First-principles data

Q: What does DFT-PBE give for TaSi (0001) in P6_3/mmc (4.9 Å film)?
A: The electron work function is 5.00 eV.

Q: What does HSE06@PBE give for the (100) surface of GaAl2NP2 in I-4m2 (3.7 Å film)?
A: The theoretical energy gap is 2.28 eV.

Q: What does PBEsol+D3 give for the (100) surface of Cd5Se2Te3 in I-4m2 (4.5 Å film)?
A: The ionization energy is 5.46 eV.

Task: estimate the PW91 result for GaAlO3 (0001) in R-3 (17.7 Å film).
Answer: theoretical energy gap 3.84 eV
In experiments on GaAlO3 (alloy, R-3c), the band gap is 6.45 eV (film, XPS energy-loss onset).

Task: estimate the DFT-PBEsol result for the (110) surface of IrPtCoAl3 in P4mm (8.1 Å film).
Answer: N(E) within ~0.2 eV of EF 0.619 states/eV per atom

Q: What does DFT-PBEsol give for a neutral missing oxygen atom in Li6O2ClBr in P4/mmm (30-atom cell, from the pure elements) (remark: doubtful: it includes the strain energy of another functional's geometry)?
A: The formation enthalpy is 6.49 eV.

Q: What does DFT (LDA) give for Ti5VN6 (100) in C2/m (12.6 Å film)?
A: The electron work function is 3.33 eV.

Task: estimate the GLLB-SC result for a 2D slab of boron nitride (BN) in P-6m2 (1 layer).
Answer: hole effective mass mh* harmonically averaged over directions 0.765 m₀

Q: What does hybrid DFT (HSE06) give for a 2D slab of orthorhombic germanium(II) sulfide in Pnma (2 layers)?
A: The theoretical energy gap is 2.30 eV.
Experiment gives GeS (Pnma) a band gap of 1.6 eV (nanostructure, 60 layers, absorption edge).

Q: What does LAK give for a neutral native magnesium interstitial in rock-salt magnesium monosulfide in Fm-3m (54-atom cell, Mg-rich) (remark: doubtful: it includes the strain energy of another functional's geometry)?
A: The formation enthalpy is 6.00 eV.

Task: estimate the r2SCAN+rVV10 result for a 2D slab of chromous iodide (CrI2) in Cmc2_1 (1 layer).
Answer: magnetic moment per atom 1.33 μ_B/atom

Task: estimate the DFT (LDA) result for TiGe2O6 in C2 (remark: doubtful).
Answer: hole effective mass mh* harmonically averaged over directions 3.684 m₀

Q: What does DFT (LDA) give for a 2D slab of SnPtS2Se2 in Pm (1 layer)?
A: The average electron effective mass is 0.47 m₀.

Q: What does MACE-MPA-0 (machine-learned potential) give for Ba2WTeO8 in I-4?
A: The transverse sound velocity vt of the polycrystalline aggregate is 2.095 km/s and the Debye temperature from elastic constants is 267.6 K.

Task: estimate the DFT-PBE result for a substitutional tantalum impurity at the tungsten site in NbWSe3Te in P3m1 (1 in 4) (remark: doubtful).
Answer: N(E) within ~0.4 eV of EF 0.569 states/eV per atom

Q: What does SCAN give for SnSi3 (100) in P2/m (17.1 Å film, hydrogen-capped)?
A: The theoretical direct gap Eg,dir is 0.635 eV.

Q: What does HSE06@PBE give for a 2D slab of 1T-stannic selenide in P-3m1 (3 layers)?
A: The ionization energy is 6.34 eV.

Task: estimate the EAM (force field) result for fcc copper.
Answer: mean atomic volume 11.8 Å^3/atom
In experiments on it, the volume is 11.81 Å³/atom (diffraction).

Task: estimate the DFT-PBE result for 2H-GaCuO2 in P6_3/mmc.
Answer: a 3.017 Å and c 11.54 Å

Q: What does DFT-PBEsol give for Au3AgIn (11-20) in P3m1 (9.2 Å film) (remark: doubtful: the k-mesh, or the interpolation on it, may be too coarse)?
A: The N(E) within ~0.2 eV of EF is 0.371 states/eV per atom.

Q: What does DFT-PBEsol give for tetragonal palladium difluoride (100) (12.0 Å film)?
A: The theoretical energy gap is 0.00 eV.

Task: estimate the DFT (LDA) result for a 2D slab of CuSnO2 in P4mm (3 layers).
Answer: energy of cleavage 0.48 J/m^2

Task: estimate the DFT-PBE result for a neutral Al-on-Sc antisite (site 1 of 2) in Sc4AlInN6 in Cmmm (24-atom cell, from the pure elements).
Answer: formation enthalpy 1.97 eV

Task: estimate the DFT (r2SCAN) result for GaAl5As5P in Cm.
Answer: N(E) within ~0.4 eV of EF 0.223 states/eV per atom

Q: What does DFT (r2SCAN) give for a neutral missing aluminum atom in MgAl2 in I4/mmm (27-atom cell, Mg-rich)?
A: The formation enthalpy is 0.77 eV.

Q: What does DFT (r2SCAN) give for a neutral missing indium atom in In2PN in P-4m2 (32-atom cell, from the pure elements) (remark: doubtful: it includes the strain energy of another functional's geometry)?
A: The formation enthalpy is 3.98 eV.

Q: What does DFT-PBE give for a neutral missing copper atom in sulvanite copper niobium sulfide (32-atom cell, from the pure elements) (remark: doubtful: it includes the strain energy of another functional's geometry)?
A: The formation enthalpy is 1.09 eV.

Q: What does DFT-PBEsol give for Ge substituting for Si in Mo5B2Si in Fmmm (1 in 4)?
A: The a is 8.501 Å, the unit-cell edge length b is 8.508 Å, the c is 11.04 Å, the average distance from the impurity site to the 10 nearest atoms is 2.622 Å and the volume change per atom is 0.515 %.

Task: estimate the DFT (r2SCAN) result for a substitutional antimony impurity at the magnesium site in MgCdTe2 in R3m (under -2% of biaxial strain in the (0001) plane ({111} on the underlying cubic axes), 1 in 7) (remark: doubtful: it includes the strain energy of another functional's geometry).
Answer: substitution energy 3.96 eV

Q: What does DFT-PBE give for K2NaAlAsP in Ima2?
A: The average electron effective mass is 0.18 m₀.

Task: estimate the DFT (r2SCAN) result for a substitutional selenium impurity at the arsenic site (next to 3 Al and 3 Ga) in GaAl3As4 in C2/m (under -1.2% of biaxial strain in the (11-20) plane, 25% Se).
Answer: N(E) within ~0.4 eV of EF 0.148 states/eV per atom

Q: What does HSEsol give for MgGe5O6 in Pmm2?
A: The theoretical energy gap is 1.20 eV.